First-principles data

rVV10 run on SiF4 (C2/c, #15), +1% (001) biaxial strain finished: CBM effective mass = 0.63 m0
PBEsol run on Mg3BeTeS3 (Amm2, #38) finished: formation energy from the elements = -1.13 eV atom⁻¹
r²SCAN run on RbMgInTe2 (Cmme) finished: ρ_calc = 3.854 g/cm^3, avg. NN distance r_NN = 3.053 Å, unit-cell edge length a = 6.109 Å, cell parameter along the b axis = 15.98 Å, length of lattice vector c = 8.472 Å, In-site bond length averaged over the 2 nearest neighbours = 3.054 Å
MACE-MPA-0 (machine-learned potential) run on Pb7Se3Te4 (R3m, #160) finished: C44 = 30.75 GPa, ν (Hill average) = 0.277, longitudinal wave speed c_L in a polycrystal = 2.954 km/s, S-wave velocity of the polycrystalline material = 1.640 km/s, Debye temperature derived from elastic moduli = 169.3 K
PBEsol run on Ga2In3P2As3 (R3m, #160) finished: atomic volume = 24.9 Å³ per atom
r²SCAN run on GaInZnSe3Te (P1, #1), P1-type order, 50% pairs of dissimilar atoms finished: E − E(P1 order, 100% unlike pairs) = 11.90 meV per atom
vdW-DF3-opt2 run on AlB2-type MgB2 (P6/mmm) finished: lowest optical phonon frequency at Γ (imaginary shown as negative) = 334.9 cm^-1
r²SCAN+rVV10 run on beta-PbO (Pbcm, #57) finished: longest O bond length in the first coordination shell = 2.470 Å
r²SCAN run on PdNb5 (Cmmm, #65) finished: unit-cell edge length a = 4.657 Å, cell parameter along the b axis = 13.50 Å, length of lattice vector c = 3.317 Å, ρ_calc = 9.096 g/cm^3, avg. NN distance r_NN = 2.785 Å
HSE06 run on GaAl4N5 (I4/m), -1.5% uniaxial strain along [100] finished: CBM effective mass = 0.39 m0
PET-OMat-S (machine-learned potential) run on Pb5STe4 (R-3m, #166), +0.75% (11-20) biaxial strain finished: energy relative to the unstrained structure = 0.814 meV per atom, average of the two in-plane principal stresses (tension taken as positive) = 0.491 GPa
PET-OMat-S+D3(BJ) (machine-learned potential) run on MgBe4Te5 (I-4m2, #119) (remark: without LO-TO splitting) finished: top zone-centre optical mode = 531 cm^-1
TASK run on SbS2 (C2/m, #12) finished: CBM effective mass = 0.68 m0
SevenNet-l3i5 (machine-learned potential) run on RbAlSe2O8 (P-3m1), at 12 GPa finished: atomic volume = 13.3 Å³ per atom
r²SCAN run on Bi2CF2 (P-3m1, #164) finished: lowest optical phonon frequency at Γ (imaginary shown as negative) = -98.85 cm^-1
mBEEF run on cubic SrTiO3 (Pm-3m), -2.4% biaxial strain in the (111) plane finished: calculated electronic band gap = 2.31 eV; vs experiment: unstrained SrTiO3 (Pm-3m): band gap = 3.2 eV (powder, photoelectrochemical photocurrent spectrum)
PET-OMat-S (machine-learned potential) run on Pd4Al (I4/m) finished: formation energy from the elements = -0.52 eV atom⁻¹
HSE06 run on Hg2Cd3S5 (Imm2, #44), +0.75% (001) biaxial strain finished: atomic volume = 25.9 Å³ per atom
r²SCAN run on Cd2SrAs2 (P-3m1, #164), ε_[0001] = -0.8%, uniaxial finished: calculated electronic band gap = 0.68 eV
PBEsol run on BaCoSe2O8 (R-3), spins parallel finished: total magnetic moment per atom = 0.25 μB per atom
r²SCAN run on Al4NAs3 (Pmm2) finished: N(E) within ~0.2 eV of E_F = 0.021 states/eV per atom
r²SCAN run on SrLa2Cu3Ag3 (P-62m), +1.6% uniaxial strain along [11-20], other dimensions held finished: N(E) within ~0.2 eV of E_F = 0.632 states/eV per atom, energy relative to the unstrained structure = 1.637 meV per atom, longitudinal stress in uniaxial tension (+) or compression (−) = 1.409 GPa
PET-OMat-S (machine-learned potential) run on YSc2Si4 (Immm) finished: formation energy from the elements = -0.74 eV atom⁻¹
r²SCAN+rVV10 run on C4H12Cl2CoN20 (P4nc, #104) finished: calculated electronic band gap = 1.97 eV